First-principles data

DFT (PBE) predicts that NaLiFe2O4 [P2/m] has a ΔH_f of -1.46 eV/atom.

MS2 gives SrCo2As2 [I4/mmm] a total magnetic moment per atom of 0.24 μB per atom.

rSCAN gives GaVO4 [Cmmm] an electron effective mass of 0.82 m_0.

DFT (PBEsol) gives CaPbSn2O6 [P4/mmm] (pressure: 10 GPa) an average volume per atom of 12.6 A^3/atom.

PBE+D3(BJ) gives VAsCl [P3m1] (+3% biaxial strain in the (0001) plane) a density of states N(E) averaged over approximately E_F ± 0.2 eV of 0.703 states/eV per atom, a spin polarisation in the vicinity of the Fermi level of 3.82 %, a highest spin moment of any atom of 0.487 μB, a strain energy of 14.23 meV atom⁻¹ and a mean in-plane stress (negative in compression) of 4.339 GPa.

DFT (r2SCAN) predicts that TiMoNi2Si4 [P2/m] (remark: doubtful: it includes the strain energy of another functional's geometry) has a ΔH_f of -0.37 eV/atom.

DFT (PBEsol) predicts that Ca2PCl [P3m1] has an incompressibility of 39 GPa.

rSCAN gives a sheet of Pt3Te2 a workfunction of 4.09 eV.

DFT (r2SCAN) predicts that ScLuO3 [P3m1] has a direction-averaged hole mass m_h (harmonic mean) of 0.925 m_0.

hybrid DFT (HSE06) predicts that rock salt KBr has a computed lowest direct band-gap energy E_dir of 5.480 eV. When it is measured, the band gap is 7.6 eV.

DFT-LDA predicts that 1T-PtSe2 (-1.5% (0001) biaxial strain) has an average volume per atom of 19.0 A^3/atom. Experiment gives unstrained PtSe2 (P-3m1) a volume of 20.18 Å³/atom (diffraction).

DFT (PBE) gives YScTa2Ga4As4 [C222] (under uniaxial strain of -1% in the [100] direction) a density of states N(E) averaged over approximately E_F ± 0.4 eV of 0.421 states/eV per atom.

PET-OMat-S (machine-learned potential) gives In2Al3P5 [R3m] (remark: without LO-TO splitting) a highest Γ-point phonon frequency of 454 cm^-1.

DFT-LDA gives 2H-WSe2 (pressure: 6 GPa) a lowest optical phonon frequency at Γ (imaginary shown as negative) of 42.65 cm^-1.

GFN1-xTB (tight binding) predicts that NbSnSi4Ge6 [C222] (remark: without LO-TO splitting) has a highest Γ-point phonon frequency of 351 cm^-1.

DFT (PBEsol) predicts that Gd2AuSn4 [P-4m2] has a density of states N(E) averaged over approximately E_F ± 0.2 eV of 0.515 states/eV per atom, a spin polarisation in the vicinity of the Fermi level of -20.63 % and a highest spin moment of any atom of 6.794 μB.

PBE+D3(BJ) predicts that an ultrathin sheet of Bi2Te3 (remark: without LO-TO splitting) has a highest Γ-point phonon frequency of 148 cm^-1.

PET-OMat-S (machine-learned potential) predicts that RuAsN [Pmn2_1] has an average volume per atom of 12.8 A^3/atom.

MACE-MPA-0+D3(BJ) (machine-learned potential) predicts that anatase HfO2 (-1% (001) biaxial strain) (remark: without LO-TO splitting) has a highest Γ-point phonon frequency of 605 cm^-1. Experiment gives unstrained HfO2 (P21/c) a highest zone-centre phonon of 773 cm⁻¹ (Raman scattering).

MACE-MPA-0 (machine-learned potential) predicts that LiInO2 [P-6m2] (pressure: 4 GPa, input structure: P3m1) has an average volume per atom of 12.4 A^3/atom.

PBE+U gives Sr2MnFeO5 [Fmmm] a highest spin moment of any atom of 4.160 μB.

PBE+D3(BJ) gives CdSnS2 [R3m] an incompressibility of 26 GPa.

PET-OMat-S (machine-learned potential) predicts that IrNiSi4 [C2/m] has an average volume per atom of 14.4 A^3/atom.

DFT (PBEsol) gives Pb3Tl2O5F2 [I4/mmm] a lowest optical phonon frequency at Γ (imaginary shown as negative) of -210.8 cm^-1.